{"compound": "LaBrI₂", "space_group": "Cmcm", "system": "(010) biaxial strain, ε = -3%", "method": "r2SCAN+D3(BJ)", "lowest optical phonon at the zone centre (negative if imaginary) [cm⁻¹]": 50.01}
{"compound": "Cd₆S₃Se₂Te", "space_group": "C2/m", "method": "PET-MAD-S 1.6 (machine-learned potential)", "remark": "without LO-TO splitting", "highest zone-center phonon [cm-1]": 231}
{"compound": "titanium(III) nitride", "space_group": "P6̄m2", "system": "same cell size and shape as MoN", "method": "DFT-HSE06", "magnetic moment [μB/atom]": 0.5}
{"compound": "NiPdIn4", "space_group": "P4/mmm", "method": "SevenNet-0 (machine-learned potential)", "formation energy [eV/atom]": -0.3}
{"compound": "intermetallic CoAuSn₄", "space_group": "P4/mmm", "method": "AM05", "density of states within about 0.4 eV of the Fermi level [states/eV per atom]": 0.513}
{"compound": "intermetallic MgMnPt₂", "space_group": "Pmmm", "method": "AM05", "magnetic moment [μB/atom]": 0.0}
{"compound": "Pb₂Fe₂OS₂F₂", "space_group": "I4/mmm", "system": "(001) biaxial strain, ε = -3%", "method": "DFT-PBEsol", "volume [Å³/atom]": 15}
{"compound": "ZrPdPt7", "space_group": "Fmm2", "method": "DFT-PBEsol", "bulk modulus [GPa]": 259}
{"compound": "Cu3AsSe4", "space_group": "I-42m", "system": "+0.8% uniaxial strain along [001]", "method": "PET-OMAD-S (machine-learned potential)", "lowest optical phonon at the zone centre (negative if imaginary) [cm⁻¹]": 59.64}
{"compound": "magnesium gold indium selenide Mg₂AuInSe₄", "space_group": "Cm", "method": "DFT-HSE06", "volume [Å³/atom]": 27}
{"compound": "ordered LiAlS₁.₅Se₀.₅", "space_group": "C2", "method": "DFT-r2SCAN", "static dielectric constant": 7}
{"compound": "cubic boron monoarsenide", "space_group": "F4̄3m", "system": "sheared by +5.4% between the [110] and [001] axes", "method": "DFT (LDA)", "calculated smallest direct gap [eV]": 2.551, "measured": "unstrained BAs (zinc blende, F-43m): smallest direct gap = 4.12 eV (300 K, spectroscopic ellipsometry)"}
{"compound": "Li₄CuNCl₂", "space_group": "Immm", "method": "DFT-r2SCAN", "volume [Å³/atom]": 16}
{"compound": "Ac₄AsPH₄Br₂", "space_group": "C2/m", "method": "DFT (LDA)", "remark": "doubtful", "hole mass (harmonic mean over directions) [m_e]": 0.359}
{"compound": "magnesium zinc oxide MgZn₅O₆", "space_group": "P31m", "method": "DFT-PBEsol", "elastic constant C13 [GPa]": 105.4, "elastic constant C33 [GPa]": 204.0, "elastic constant C44 [GPa]": 37.69, "Poisson's ratio (Hill average)": 0.367, "longitudinal speed of sound in a polycrystal [km/s]": 6.092, "transverse speed of sound in a polycrystal [km/s]": 2.792}
{"compound": "Ac₄SeS₃Br₄", "space_group": "I4̄2m", "method": "DFT-HSE06", "remark": "doubtful: it includes the strain energy of another functional's geometry", "energy of mixing from AcSBr and AcSeBr in the P4/nmm structure [meV/atom]": 3.915}
{"compound": "RuNiGaMg", "space_group": "Pmmm", "method": "PET-OMat-S (machine-learned potential)", "volume [Å³/atom]": 14}
{"compound": "ordered Sr₀.₂Ca₀.₈O", "space_group": "C2/m", "method": "rigid-ion Morse (force field)", "lowest optical phonon at the zone centre (negative if imaginary) [cm⁻¹]": 121.7}
{"compound": "intermetallic BaCoIrCu", "space_group": "Cm", "method": "DFT-HSE06", "density of states within about 0.4 eV of the Fermi level [states/eV per atom]": 0.413, "spin polarisation near the Fermi level [%]": -14.25, "largest spin moment on one atom [μB]": 2.289}
{"compound": "ordered Cd₀.₂Hg₀.₆Zn₀.₂Se", "space_group": "Imm2", "method": "DFT (LDA)", "remark": "doubtful: it includes the strain energy of another functional's geometry", "formation energy [eV/atom]": -0.3}
{"compound": "Ga₂PN", "space_group": "P4/mmm", "method": "vdW-DF-cx", "remark": "doubtful: it includes the strain energy of another functional's geometry", "energy of mixing from GaN and GaP in the Fm-3m structure [meV/atom]": 397.3}
{"compound": "zinc orthosilicate", "space_group": "I4̄2m", "method": "DFT-HSE06", "formation energy [eV/atom]": -2.2, "measured": "Zn2SiO4 (willemite, R-3): formation enthalpy = -1584 kJ/mol (298 K)"}
{"compound": "Sr₆SSe₃Te₂", "space_group": "C2/m", "method": "AM05", "calculated smallest direct gap [eV]": 1.970}
{"compound": "intermetallic TiTa₂Mo", "space_group": "P4/mmm", "method": "RPA@r2SCAN", "remark": "doubtful: it includes the strain energy of another functional's geometry", "formation energy [eV/atom]": 0.0}
{"compound": "yttrium scandium aluminum nitride YScAl₂N₄", "space_group": "P2/m", "method": "WC", "hole mass (harmonic mean over directions) [m_e]": 0.452}
{"compound": "Ga₂AlB₂Sb₅", "space_group": "R3m", "method": "DFT-PBEsol", "calculated band gap [eV]": 0.0}
{"compound": "ZrSn2S2Se4", "space_group": "P3m1", "system": "-1.2% uniaxial strain along [0001]", "method": "MACE-MPA-0+D3(BJ) (machine-learned potential)", "volume [Å³/atom]": 24}
{"compound": "calcium tin phosphide Ca₄SnP", "space_group": "P4/mmm", "method": "DFT-r2SCAN", "density [g/cm³]": 2.781, "mean distance to the nearest neighbour [Å]": 3.071, "lattice constant a [Å]": 5.073, "lattice constant c [Å]": 7.194, "mean distance from the Ca site to its 10 nearest neighbours [Å]": 3.398}
{"compound": "hexagonal tungsten monocarbide", "system": "+2.4% [0001] uniaxial strain", "method": "DFT-PBEsol", "density of states within about 0.2 eV of the Fermi level [states/eV per atom]": 0.135, "energy relative to the unstrained cell [meV/atom]": 16.10, "uniaxial stress, positive in tension [GPa]": 20.67}
{"compound": "intermetallic TiVW", "space_group": "I4mm", "method": "RPA@r2SCAN", "formation energy [eV/atom]": 0.1}
{"compound": "intermetallic Ti₂ZnGa", "space_group": "I4/mmm", "method": "DFT-HSE06", "elastic Debye temperature [K]": 387.5}
{"compound": "silver aluminum ditelluride", "space_group": "P4₂/m", "method": "WC", "electron effective mass [m_e]": 1.10}